{"formula": "zircon-type LuVO4", "case": "at a pressure of 6 GPa", "xc": "LDA", "theoretical band gap [eV]": 2.99, "measured": "LuVO4 (I41/amd) at ambient pressure: band gap 3.79 eV (normal-incidence reflectance maximum)"}
{"formula": "BaGaGeH", "sg": "P3m1", "xc": "PET-MAD-S 1.6 (machine-learned potential)", "volume [Å³/atom]": 21.3}
{"formula": "MgZn2Te3", "sg": "P3m1", "xc": "LDA", "hole mass (harmonic mean over directions) [m_e]": 0.227}
{"formula": "rutile-type SiO2", "case": "at a pressure of 4 GPa", "xc": "PBEsol", "bulk modulus [GPa]": 312, "measured": "SiO2 (stishovite, P42/mnm) at ambient pressure: bulk modulus 316 GPa"}
{"formula": "TaNb2C3", "sg": "P-3m1", "xc": "PET-OMat-S (machine-learned potential)", "elastic constant C44 [GPa]": 199.7, "Poisson's ratio (Hill average)": 0.263, "longitudinal speed of sound in a polycrystal [km/s]": 7.242, "transverse speed of sound in a polycrystal [km/s]": 4.105, "elastic Debye temperature [K]": 604.3}
{"formula": "Si2GeC", "sg": "P-4m2", "xc": "LDA", "density of states within about 0.4 eV of the Fermi level [states/eV per atom]": 0.144}
{"formula": "Ti2CuAl", "sg": "P4/mmm, #123", "xc": "PBEsol", "remark": "without LO-TO splitting", "highest zone-center phonon [cm-1]": 318}
{"formula": "zinc-blende GaAs", "sg": "F-43m", "case": "+2.25% shear strain between [110] and [001]", "xc": "PBEsol", "lowest optical phonon at the zone centre (negative if imaginary) [cm⁻¹]": 264.6, "mean lattice thermal conductivity at 300 K [W/(m K)]": 35.82, "mean lattice thermal conductivity at 300 K with a single isotope of each element [W/(m K)]": 36.55, "measured": "unstrained GaAs (F-43m): thermal conductivity 46 W/(m K) (typical value)"}